Crystal, Symmetry, Case, Functional, Volume [Å³/atom], experiment
NbTaSrLi2S7, Cmmm, -, DFT-PBEsol, 19.6, -
Sb2Te3, R-3m, -, PBE+D3(BJ), 31.4, "volume 31.97 Å³/atom (302 K, diffraction)"
VTaCN, P31m, -1.5% uniaxial strain along [11-20], DFT-PBEsol, 9.8, -
BaAl2ZrO6, P21/m, -, DFT-PBEsol, 13.9, -